Simulation summary

| Crystal | Space group | System | experimental value | Theory | Remark | Result |
|---|---|---|---|---|---|---|
| Ni2PtMn | P4/mmm, #123 | - | - | DFT (PBEsol) | - | polycrystalline longitudinal elastic wave velocity vl 5.324 km/s; aggregate shear-wave velocity VS 2.895 km/s; Debye temperature derived from elastic moduli 418.9 K |
| Cd4MgS4Se | R3m, #160 | - | - | DFT (PBEsol) | doubtful | orientationally averaged electronic relative permittivity εr,∞ 6.159; directionally averaged long-wavelength refractive index 2.482 |
| alpha-zirconium nitride chloride | Pmmn, #59 | - | ZrNCl (R-3m): volume = 17.29 Å³/atom (diffraction) | DFT-LDA | - | volume per atom 18.6 A^3/atom |
| SnGeSiO6 | P312, #149 | -4.5% (0001) biaxial strain, out-of-plane dimension fixed | - | DFT (PBEsol) | - | E(ε) − E(0) 82.09 meV/atom; avg. in-plane stress (+ = tension) -33.52 GPa |
| ScAgSiSn | Pmmm, #47 | - | - | HSE06 hybrid DFT | - | bulk elastic modulus 86 GPa |
| In5AlP4Sb2 | P3m1, #156 | +0.75% strain applied along the [1-100] axis | - | GAM | - | E(ε) − E(0) 0.205 meV/atom; uniaxial stress (tension positive) 0.425 GPa |
| CdAl4P4Te | R3m | - | - | DFT (PBEsol) | without LO-TO splitting | maximum zone-center phonon frequency (no LO-TO splitting) 442 1/cm |
| LaLuV2O8 | I-4m2, #119 | - | - | rMS-RPBEl | - | volume per atom 14.4 A^3/atom |